Calculated properties

lonsdaleite (C), (10-11) face, d_slab = 16.4 Å, hydrogen termination
functional: HSE06@PBE
theoretical band gap: 2.78 eV
experiment: bulk C (diamond, Fd-3m): band gap = 5.5 eV (300 K)

(11-20)-oriented wurtzite InSb surface, 9.4 Å thin film
functional: GGA-PBEsol
theoretical band gap: 0.94 eV
experiment: bulk InSb (zincblende, F-43m): band gap = 0.17 eV (300 K)

galena (PbS) (space group Fm-3m), (001) face, 15.0 Å thin film
functional: r²SCAN
theoretical band gap: 1.08 eV
experiment: bulk PbS (Fm-3m): band gap = 0.41 eV (bulk)

(100)-oriented InGaSeTe surface (space group C2), 4.2 Å thin film
functional: HSE06@PBE
theoretical band gap: 1.93 eV

CdZn2SSe2 (space group Cm)
functional: LDA
theoretical band gap: 0.74 eV

(110)-oriented YSc2N3 surface (space group I4/mmm), 6.9 Å thin film
functional: GGA-PBEsol
remark: doubtful: the gap is so narrow that the bands may be crossed or inverted
theoretical band gap: 0.05 eV

HfNb2Zr3Zn6 (space group Cmm2)
functional: GGA-PBE
theoretical band gap: 0.00 eV

CrSiTe3 (space group R-3), two-dimensional (2D) nanosheet, 2 ML
functional: r2SCAN+rVV10
theoretical band gap: 0.69 eV
experiment: bulk CrSiTe3 (layered rhombohedral R-3): band gap = 0.4 eV (single crystal, 300 K, UV-visible absorption)